{"formula": "stishovite (silicon dioxide)", "sg": "P42/mnm", "xc": "GW (G₀W₀@PBE)", "calculated band gap [eV]": 8.2, "observed": "optical gap 8.75 eV (single crystal, 290 K, optical absorption threshold)"}
{"formula": "CSi2", "sg": "Cm", "xc": "PBEsol", "energy of formation [eV/atom]": 0.2}
{"formula": "GaInS2", "sg": "R3m", "xc": "PBE+D3(BJ)", "mean electron mass [m_e]": 0.16}
{"formula": "RhMn3N", "sg": "Pm-3m", "xc": "PBE+rVV10L", "remark": "without LO-TO splitting", "top optical phonon [cm-1]": 594}
{"formula": "Pb2Co3Fe3C2", "sg": "Pmmm", "case": "+0.5% biaxial strain parallel to (100)", "xc": "PBEsol", "longest distance from Fe to its first shell of neighbours [Å]": 1.946, "strain normal to the (100) plane [%]": -0.323}
{"formula": "ZrTiN2", "sg": "P4/mmm", "xc": "PBEsol", "bulk modulus [GPa]": 276}
{"formula": "Fe2Mo3B", "sg": "P4132", "xc": "PBE", "largest spin moment on one atom [μB]": 2.200}
{"formula": "InSc6YN8", "sg": "C2/m", "xc": "PET-MAD-S 1.6 (machine-learned potential)", "lowest optical phonon at the zone centre (negative if imaginary) [cm⁻¹]": 127.5}
{"formula": "Li3AgCl3Br", "sg": "I4mm", "case": "+2% uniaxial strain along [110]", "xc": "PBE+D3", "energy relative to the unstrained cell [meV/atom]": 0.903, "uniaxial stress, positive in tension [GPa]": 0.734}
{"formula": "Ti2Sc2O7", "sg": "Fd-3m", "xc": "MACE-MPA-0 (machine-learned potential)", "remark": "without LO-TO splitting", "top optical phonon [cm-1]": 795}
{"formula": "cubic rubidium lead triiodide", "sg": "Pm-3m", "xc": "PBE", "hole mass (harmonic mean over directions) [m_e]": 0.106, "shear modulus (Hill average) [GPa]": 6.68, "Young's modulus (Hill average) [GPa]": 17.48, "elastic constant C11 [GPa]": 35.57, "elastic constant C12 [GPa]": 5.05}
{"formula": "HfTi3O8", "sg": "Cm", "case": "-1.2% biaxial strain in the (001) plane", "xc": "PBEsol", "calculated smallest direct gap [eV]": 3.090}